Calculated properties

Formula  Symmetry  Case  Functional  Remark  Result  observed
rhombohedral AgHF2  R-3m  in the NaHF2 lattice  GW (G0W0 from PBE)  -  calculated energy gap 4.1 eV  -
berlinite AlPO4  P3221  under +6.75% shear between [0001] and [11-20]  CHGNet 0.3.0 (machine-learned potential)  -  E(ε) − E(0) 5.853 meV/atom; τ_shear 1.823 GPa  -
PtSn4  Ccce  -3% uniaxial strain along [001]  DFT-r2SCAN  doubtful: the k-mesh, or the interpolation on it, may be too coarse  lattice constant a 6.498 Å; unit-cell edge length c 6.264 Å  PtSn4 (Ccce): a = 6.404, b = 11.309, c = 6.365 Å (single crystal, 100 K, single-crystal X-ray diffraction, on the paper's own axes)
GeSi2N4  Pm  -1% uniaxial strain along [001]  AM05  -  average electron effective mass 0.40 m0  -
trigonal YLuO3  P3m1  -  DFT (LDA)  -  direction-averaged hole mass m_h (harmonic mean) 0.879 m0  -
monoclinic Zr3Hf3N4O6  Cm  under +0.75% shear between [001] and [100]  DFT-PBE  doubtful  direction-averaged hole mass m_h (harmonic mean) 1.477 m0  -
trigonal InScN2  P3m1  -  DFT-PBE  -  heat of formation -0.8 eV/atom  -
willemite-II Si3N4  I-43d  at 15 GPa  DFT-PBE  -  min. optical phonon freq. at Γ (imag. as negative) 272.9 1/cm; ε_∞ (isotropic average) 4.601  Si3N4 (phase not stated) at ambient pressure: electronic permittivity = 4
half-Heusler CoNbSb  -  +1.6% (001) biaxial strain  PET-OMAD-S (machine-learned potential)  -  min. optical phonon freq. at Γ (imag. as negative) 174.3 1/cm  -
orthorhombic In7EuRb2  Cmcm  -  PBE+U  -  calculated gap between occupied and unoccupied bands at the sampled k-points (may overestimate the band gap, reported as 0 below 0.1 eV) 0.00 eV  -
rhombohedral Sc2O3  R-3c  -  DFT-PBEsol  without LO-TO splitting  maximum zone-center phonon frequency (no LO-TO splitting) 638 1/cm  Sc2O3 (Ia-3): highest zone-centre phonon = 669 cm⁻¹ (powder, Raman)
orthorhombic TiNbSi4  Amm2  -  PET-OMat-S (machine-learned potential)  -  average volume per atom 15 Å^3/atom  -
orthorhombic InBAsSb  Pmm2  -  DFT-r2SCAN  -  N(E) within ~0.2 eV of E_F 0.436 states/eV per atom; mean Fermi velocity ⟨v_F⟩ 6.695 10⁵ m/s  -
Bi2Sb4Se6Te3  -  2D form, isotropic in-plane strain of -2.4%  GLLB-SC  -  average electron effective mass 0.13 m0  -
rhombohedral PdCo  R-3m  -  MACE-MPA-0 (machine-learned potential)  -  average volume per atom 13 Å^3/atom  -
FeWSn2  P21  +2.4% biaxial strain in the (010) plane  DFT-PBE  -  lattice constant a 5.458 Å; unit-cell parameter b 5.023 Å; unit-cell edge length c 5.465 Å; volumetric mass density 10.60 g/cc; mean nearest-neighbour distance 2.672 Å; smallest first-neighbour distance of tungsten 2.785 Å  -